First-principles data

When TaVO5 (Pnma) at ambient pressure is measured, the volume is 16.19 Å³/atom (diffraction). PBEsol predicts that TaVO<sub>5</sub> [P2<sub>1</sub>/m, monoclinic] (P = 3 GPa) has a volume of 12.6 A^3/atom. When unstrained BC2N (phase not stated) is measured, the band gap is 2.0 eV. PBEsol predicts that BC2N [P2221] (+2% uniaxial strain along [001]) has a computed bandgap of 2.12 eV. GFN1-xTB (tight binding) predicts that In<sub>4</sub>GaP<sub>2</sub>As<sub>3</sub> [R3m, rhombohedral] (ε<sub>biax</sub> = +0.5% in the (11-20) plane) has an energy relative to the unstrained structure of 0.356 meV/atom and an avg. in-plane stress (+ = tension) of 0.443 GPa. SCAN predicts that TlGaOSe [Pmm2, orthorhombic] has a DOS near E<sub>F</sub> (about ±0.2 eV) of 0.180 states/eV per atom and a mean magnitude of the group velocity on the Fermi surface of 9.674 10⁵ m/s. PET-OMAD-S (machine-learned potential) gives γ-MoC [P-6m2] (+1.5% shear strain between [1-100] and [11-20]) an energy relative to the unstrained structure of 1.444 meV/atom and a tangential stress of 2.998 GPa. SevenNet-l3i5 (machine-learned potential) predicts that BaHF [F-43m] has a Voigt–Reuss–Hill shear modulus of 21.89 GPa, a VRH Young's modulus of 55.14 GPa, an elastic stiffness constant C<sub>11</sub> of 66.57 GPa, an elastic stiffness constant C<sub>12</sub> of 24.07 GPa, an elastic stiffness constant C<sub>44</sub> of 22.33 GPa and an isotropic Poisson ratio (VRH) of 0.260. PBE predicts that an atomically thin sheet of W<sub>2</sub>SSe<sub>3</sub> has a computed bandgap of 1.60 eV. PBEsol gives PbSi<sub>3</sub> [R3m, rhombohedral] (in the SnSi<sub>3</sub> lattice) a DOS near E<sub>F</sub> (about ±0.2 eV) of 0.127 states/eV per atom. PBEsol gives silver bismuth sulphide (AgBiS<sub>2</sub>) [R-3m, rhombohedral] (uniaxial strain ε = +1.2% along [11-20]) a computed minimum direct band gap of 1.091 eV. PBEsol gives Ta3MoO6 [R3] (+1% uniaxial strain along [0001]) a volume of 11.2 A^3/atom. PBE predicts that ScSbSeTe<sub>2</sub> [R3m, rhombohedral] (remark: doubtful: it includes the strain energy of another functional's geometry) has an enthalpy of formation of -0.74 eV atom⁻¹. PBEsol+D3(BJ) gives Zn2HgSeTe2 [I-4m2] a volume of 27.0 A^3/atom. optB86b-vdW gives CrFeAlSb [P21] (+2% uniaxial strain along [001]) (remark: doubtful: the average over energy may be far from the value at the Fermi level itself, and can even change the other way) a DOS near E<sub>F</sub> (about ±0.2 eV) of 0.672 states/eV per atom and a spin polarization near the Fermi level of -23.74 %. PBE predicts that Cu<sub>2</sub>InAlO<sub>4</sub> [P2/m, monoclinic] (-2.4% equibiaxial strain in (001), other strain components zero) has a harmonic mean of the directional hole effective masses of 1.094 m_e, an energy relative to the unstrained structure of 13.89 meV/atom and an avg. in-plane stress (+ = tension) of -7.641 GPa. PET-MAD-S 1.6 (machine-learned potential) gives Nb<sub>3</sub>TiN<sub>4</sub> [P-6m2, hexagonal] (ε<sub>biax</sub> = -3% in the (0001) plane) a volume of 10.1 A^3/atom. PBEsol gives Pt2GeSi [Pmn21] a DOS near E<sub>F</sub> (about ±0.2 eV) of 0.240 states/eV per atom.